DFT results

DFT-PBEsol run on In4 Pb1 S3 (I4/mmm) (remark: without LO-TO splitting) finished: top optical phonon = 212 cm⁻¹
SevenNet-l3i5 (machine-learned potential) run on Al2 Ni1 Pt1 (P4/mmm) (remark: doubtful: it relaxed to a cell whose proportions differ from the given one's by over 8%; without LO-TO splitting) finished: top optical phonon = 336 cm⁻¹
DFT (r2SCAN) run on MgLa2SiO6 (I4/m) (remark: without LO-TO splitting) finished: top optical phonon = 775 cm⁻¹
MACE-MPA-0+D3(BJ) (machine-learned potential) run on Ca1 Sb1 Sr1 (I4/mmm), P = 2 GPa (remark: without LO-TO splitting) finished: top optical phonon = 222 cm⁻¹
r²SCAN+D3(BJ) run on ordered Cs0.25K0.75H (I4/mmm), +2.4% biaxial strain parallel to (001) (remark: without LO-TO splitting) finished: top optical phonon = 736 cm⁻¹
DFT-PBEsol run on O12 Sc5 W1 Y1 (P1) (remark: without LO-TO splitting) finished: top optical phonon = 818 cm⁻¹
DFT (r2SCAN) run on As2 Be1 In2 P2 Sn1 (C2), P = 2 GPa (remark: without LO-TO splitting) finished: top optical phonon = 548 cm⁻¹
DFT-PBEsol run on AuCu3Zn4 (P4/mmm), +4.5% shear strain between [100] and [001] (remark: without LO-TO splitting) finished: top optical phonon = 225 cm⁻¹
DFT-PBEsol run on Cd1 Mg1 S3 Zn1 (R3m), under uniaxial strain of +1% in the [11-20] direction (remark: without LO-TO splitting) finished: top optical phonon = 358 cm⁻¹
DFT (r2SCAN) run on Bi1 Ir1 O6 Sr2 (P-1) (remark: not the ground state; doubtful; without LO-TO splitting) finished: top optical phonon = 661 cm⁻¹
DFT (r2SCAN) run on In2Al2AsSb3 (R3m), on the lattice of In2Al2PSb3 (remark: without LO-TO splitting) finished: top optical phonon = 353 cm⁻¹
DFT-PBEsol run on Ac1 Cl1 S1 (F-43m), +0.5% biaxial strain parallel to (111) (remark: without LO-TO splitting) finished: top optical phonon = 222 cm⁻¹
HISS+SOC run on Ba2 Lu1 O6 P1 (Fm-3m), (001) plane strained biaxially by +1.6%, remaining dimensions unchanged (remark: without LO-TO splitting) finished: top optical phonon = 781 cm⁻¹
DFT (r2SCAN) run on NbIrTiAl (F-43m), on the lattice of NbIrCuAl (remark: without LO-TO splitting) finished: top optical phonon = 350 cm⁻¹
hybrid DFT (HSE06) run on Au3 Mg1 Ti2 (P4/mmm) (remark: without LO-TO splitting) finished: top optical phonon = 235 cm⁻¹
vdW-DF2 run on Al2 Hf1 N4 Zn1 (I-42m) (remark: without LO-TO splitting) finished: top optical phonon = 714 cm⁻¹
DFT (r2SCAN) run on Cd1 Pb1 Se4 Sn2 (Pmmm) (remark: without LO-TO splitting) finished: top optical phonon = 149 cm⁻¹
HSE06+D3 run on Ar (Pm-3n), P = 1.5 GPa (remark: without LO-TO splitting) finished: top optical phonon = 158 cm⁻¹
PET-MAD-S 1.6 (machine-learned potential) run on ScRhAu2 (P4/mmm) (remark: without LO-TO splitting) finished: top optical phonon = 219 cm⁻¹
r²SCAN+D3(BJ) run on Ga5 In1 S1 Se5 (Cm) (remark: without LO-TO splitting) finished: top optical phonon = 331 cm⁻¹
HSE06+D3(BJ) run on S1 Se5 Zr3 (P3m1), +1% biaxial strain parallel to (0001) (remark: without LO-TO splitting) finished: top optical phonon = 325 cm⁻¹
PET-MAD-S 1.6 (machine-learned potential) run on Pd1 Pt3 Te4 (C2/m) (remark: without LO-TO splitting) finished: top optical phonon = 159 cm⁻¹
rVV10 run on ordered Ge0.5Sn0.5S1.5Te0.5 (P3m1), (0001) plane strained biaxially by -1.5%, remaining dimensions unchanged (remark: without LO-TO splitting) finished: top optical phonon = 324 cm⁻¹
DFT (r2SCAN) run on Al2 Ga1 In3 N6 (P3m1), +2.4% biaxial strain parallel to (0001) (remark: without LO-TO splitting) finished: top optical phonon = 787 cm⁻¹
DFT-PBEsol run on Pt1 Sc1 Sn1 (P63mc) (remark: without LO-TO splitting) finished: top optical phonon = 234 cm⁻¹
DFT-PBEsol run on Ba2 Ca1 O6 Se1 (Fm-3m) (remark: without LO-TO splitting) finished: top optical phonon = 711 cm⁻¹
hybrid DFT (HSE06) run on Ge1 Pd1 (P213), using the NiGe cell parameters (remark: without LO-TO splitting) finished: top optical phonon = 293 cm⁻¹
PET-MAD-S 1.6 (machine-learned potential) run on Fr1 Lu1 S2 (P63/mmc) (remark: without LO-TO splitting) finished: top optical phonon = 278 cm⁻¹
hybrid DFT (HSE06) run on Cl6 Rb3 Y1 (R-3) (remark: without LO-TO splitting) finished: top optical phonon = 261 cm⁻¹
DFT (r2SCAN) run on Ba1 O1 (P63mc) (remark: without LO-TO splitting) finished: top optical phonon = 374 cm⁻¹ [experiment: Ba1 O1 (Fm-3m): highest zone-centre phonon 146 cm⁻¹ (infrared TO mode)]
PET-OMAD-S (machine-learned potential) run on ordered Sn0.125Ge0.125Si0.75 (P-42m), -1.2% biaxial strain parallel to (001) (remark: without LO-TO splitting) finished: top optical phonon = 472 cm⁻¹
SevenNet-l3i5+D3(BJ) (machine-learned potential) run on Ba1 Nb2 O8 Ti1 (C2/m) (remark: without LO-TO splitting) finished: top optical phonon = 873 cm⁻¹